When a substitutional Pb impurity at the Ga site (PbGa) (site 5 of 5) in AlGa5N6 [P3m1, No. 156] (1 out of 20) is calculated with PBE, the calculated largest Eg near the Fermi energy is 1.239 eV and the calculated gap between the highest occupied and lowest unoccupied levels is 0.000 eV. When Ge substituting for Sb in Al3InSb4 [P-43m] (12.5% Ge) is calculated with r2SCAN, the calculated largest Eg near the Fermi energy is 1.073 eV and the calculated gap between the highest occupied and lowest unoccupied levels is 0.000 eV. When a neutral F interstitial (F(i)) in rubidium hexafluorobismuthate [R-3, No. 148] (+2% biaxial strain in the (0001) plane, 24-atom supercell) is calculated with HSE06@PBE, the calculated largest Eg near the Fermi energy is 5.259 eV, the calculated gap between the highest occupied and lowest unoccupied levels is 3.560 eV, the M_tot per cell is 1 Bohr magnetons and the maximum atom-resolved spin moment is 0.382 Bohr magnetons. When a substitutional Pb impurity at the Bi site (PbBi) (site 2 of 4) in a sheet of Bi4SSe5 (1 out of 8) is calculated with PBEsol (remark: doubtful: the moment doesn't fit the electron count, so bands are partly filled on this k-mesh), the calculated largest Eg near the Fermi energy is 0.712 eV and the calculated gap between the highest occupied and lowest unoccupied levels is 0.000 eV. When Y2GaN3 [P3m1, No. 156] is calculated with r2SCAN, the calculated largest Eg near the Fermi energy is 1.353 eV and the calculated gap between the highest occupied and lowest unoccupied levels is 1.353 eV. We ran PBE+D3 on Si substituting for As in SbAsF6 [Pm] (1 in 4) and found that its calculated largest Eg near the Fermi energy is 1.903 eV and its calculated gap between the highest occupied and lowest unoccupied levels is 1.903 eV. When Al4PAs3 [Cm, No. 8] is calculated with HSE06@PBE, the calculated largest Eg near the Fermi energy is 2.016 eV and the calculated gap between the highest occupied and lowest unoccupied levels is 2.016 eV. Experiment gives undoped GaP (phase not stated) a band gap of 2.3 eV (rounded value). We ran HSE06 on a substitutional Si impurity at the Ga site (SiGa) in gallium phosphide [P3m1, No. 156] (+0.75% (0001) epitaxial strain, dopant fraction 1/18) and found that its calculated largest Eg near the Fermi energy is 1.429 eV, its calculated gap between the highest occupied and lowest unoccupied levels is 0.000 eV and its maximum atom-resolved spin moment is 0.082 Bohr magnetons. We ran HSE06@PBE on a substitutional Se impurity at the Br site (SeBr) in orthorhombic calcium bromide (1 out of 16) and found that its calculated largest Eg near the Fermi energy is 3.338 eV, its calculated gap between the highest occupied and lowest unoccupied levels is 1.976 eV, its M_tot per cell is 1 Bohr magnetons and its maximum atom-resolved spin moment is 0.350 Bohr magnetons. When a neutral P antisite on the Ga site (PGa) in AlGaPSb [Pmm2, No. 25] (32 atoms/cell) is calculated with HSE06@PBE, the calculated largest Eg near the Fermi energy is 0.670 eV and the calculated gap between the highest occupied and lowest unoccupied levels is 0.670 eV. We ran r2SCAN on Sb substituting for As (next to 4 Al) in InGaAl4As6 [P2] (1 in 12) and found that its calculated largest Eg near the Fermi energy is 1.507 eV and its calculated gap between the highest occupied and lowest unoccupied levels is 1.507 eV. We ran r2SCAN on Sn3Ge2SiN8 [Pm, No. 6] (remark: doubtful) and found that its calculated largest Eg near the Fermi energy is 1.342 eV and its calculated gap between the highest occupied and lowest unoccupied levels is 1.342 eV. We ran optB86b-vdW on MoWS2Te2 [P3m1, No. 156] and found that its calculated largest Eg near the Fermi energy is 0.412 eV and its calculated gap between the highest occupied and lowest unoccupied levels is 0.412 eV. We ran B3LYP on W4Se5Te3 [P3m1] and found that its calculated largest Eg near the Fermi energy is 1.391 eV and its calculated gap between the highest occupied and lowest unoccupied levels is 1.391 eV. We ran PBEsol on a neutral O monovacancy (VO) (site 5 of 6) in ZrHf3O8 [Amm2, No. 38] (24 atoms/cell) and found that its calculated largest Eg near the Fermi energy is 2.757 eV and its calculated gap between the highest occupied and lowest unoccupied levels is 1.226 eV. In the lab, In0.75Ga0.25P (P63mc) shows a band gap of 1.6 eV (nanostructure, 10 K, photoluminescence assigned to band-to-band emission). We ran SCAN on GaIn3P4 [P-43m, No. 215] and found that its calculated largest Eg near the Fermi energy is 1.117 eV and its calculated gap between the highest occupied and lowest unoccupied levels is 1.117 eV. When a neutral O monovacancy (VO) (next to 1 Ga and 2 In) in AlGa2InO6 [Cm, No. 8] (30 atoms/cell) is calculated with HSE06@PBE, the calculated largest Eg near the Fermi energy is 3.676 eV and the calculated gap between the highest occupied and lowest unoccupied levels is 3.676 eV. When a neutral Si monovacancy (VSi) in TiSi2O6 [C222, No. 21] (36 atoms/cell) is calculated with PBEsol, the calculated largest Eg near the Fermi energy is 2.655 eV and the calculated gap between the highest occupied and lowest unoccupied levels is 2.655 eV. When In3P2As [P3m1, No. 156] is calculated with PBE+D3(BJ), the calculated largest Eg near the Fermi energy is 0.406 eV and the calculated gap between the highest occupied and lowest unoccupied levels is 0.406 eV. We ran HSE06 on a sheet of HfS3 and found that its calculated largest Eg near the Fermi energy is 1.938 eV and its calculated gap between the highest occupied and lowest unoccupied levels is 1.938 eV. When FeNbP [F-43m, No. 216] is calculated with r2SCAN, the calculated largest Eg near the Fermi energy is 0.721 eV and the calculated gap between the highest occupied and lowest unoccupied levels is 0.721 eV. When a substitutional P impurity at the O site (PO) (next to 2 Al and 1 Sn) in SnAl2Ga2O8 [C2/m, No. 12] (6.25% P doping) is calculated with HSE06@PBE, the calculated largest Eg near the Fermi energy is 1.923 eV, the calculated gap between the highest occupied and lowest unoccupied levels is 1.923 eV and the maximum atom-resolved spin moment is 0.301 Bohr magnetons. We ran HSE03 on TiSiO4 [P21] and found that its calculated largest Eg near the Fermi energy is 5.615 eV and its calculated gap between the highest occupied and lowest unoccupied levels is 5.615 eV. When a neutral N interstitial (N(i)) in CuAu-ordered GaAlN2 [P-4m2, No. 115] (32 atoms/cell) is calculated with PBEsol, the calculated largest Eg near the Fermi energy is 0.981 eV and the calculated gap between the highest occupied and lowest unoccupied levels is 0.780 eV.